We ran r2SCAN+rVV10 on AcB₂Cl (I4/mmm) and found that its atomic volume is 18.1 Å^3/atom.
When La₂Ni₉Sb (Cmmm) is calculated with r²SCAN, the atomic volume is 14.8 Å^3/atom.
We ran r²SCAN on La₂AgAl (Fm-3m) and found that its atomic volume is 28.3 Å^3/atom.
When HgAl₂CrF₈ (Cmmm) is calculated with r2SCAN+U, the atomic volume is 15.0 Å^3/atom.
We ran r2SCAN+rVV10 on Bi₈S₃ (R-3m) and found that its atomic volume is 30.8 Å^3/atom.
We ran r²SCAN on chalcopyrite silver aluminum diselenide and found that its atomic volume is 24.6 Å^3/atom. In experiments on it, the volume is 23.83 Å³/atom (diffraction).
When LaMnSi₂ (Cmcm) is calculated with GGA-PBEsol, the atomic volume is 17.9 Å^3/atom. When it is measured, the volume is 18.86 Å³/atom (293 K, diffraction).
When Na₂InAlS₄ (I-4) is calculated with r2SCAN+rVV10, the atomic volume is 23.9 Å^3/atom.
We ran r²SCAN on Eu₂RuGe (Amm2) and found that its atomic volume is 25.2 Å^3/atom.
When BaLaRu₂O₆ (R32) is calculated with r²SCAN, the atomic volume is 12.7 Å^3/atom.
When Dion–Jacobson layered perovskite CsSr₂Nb₃O₁₀ is calculated with r²SCAN, the atomic volume is 15.0 Å^3/atom. When CsSr2Nb3O10 (P4/mmm) is measured, the volume is 14.71 Å³/atom (diffraction).
When CsMn₄AsS₃ (I4mm) is calculated with r²SCAN, the atomic volume is 23.0 Å^3/atom.
When SrBeC4 (R32) is calculated with r²SCAN, the atomic volume is 18.9 Å^3/atom.
We ran GGA-PBE on BaPb (P2₁2₁2₁) and found that its atomic volume is 41.3 Å^3/atom.
When La3Ir2PtZn3 (P-62m) is calculated with r²SCAN, the atomic volume is 21.1 Å^3/atom.
We ran r²SCAN on sodium tetrafluoroferrate (NaFeF₄) (P2₁/c) and found that its atomic volume is 12.8 Å^3/atom.
When AcSCl (Pnma) is calculated with r²SCAN, the atomic volume is 27.4 Å^3/atom.
We ran r²SCAN on TiVNi₄Be₂ (P4/mmm) and found that its atomic volume is 10.6 Å^3/atom.
When NaLi₂Sb (Fm-3m) is calculated with r2SCANh, the atomic volume is 19.6 Å^3/atom.
We ran r2SCAN+U on TiRuO4 (Pbcn) and found that its atomic volume is 10.5 Å^3/atom.
When BaThBi₂ (Fm-3m) is calculated with r2SCAN+rVV10, the atomic volume is 33.9 Å^3/atom.
We ran r²SCAN on CeTiGe (I4/mmm) and found that its atomic volume is 22.9 Å^3/atom.
We ran r²SCAN on Fe11CoPt4 (P-4m2) and found that its atomic volume is 13.0 Å^3/atom.
When SrCuSeF (P4/nmm) is calculated with HSEsol, the atomic volume is 17.7 Å^3/atom. Measurements on it find a volume of 18.25 Å³/atom (diffraction).